Benchmark for K2AgI3 (Pnma)

Volume
- calculated, HSEsol: 37.99 Å³/atom
- calculated, r2SCAN+rVV10: 37.86 Å³/atom
- expt.: 38.52 Å³/atom (diffraction)
- expt.: 38.47 Å³/atom (diffraction)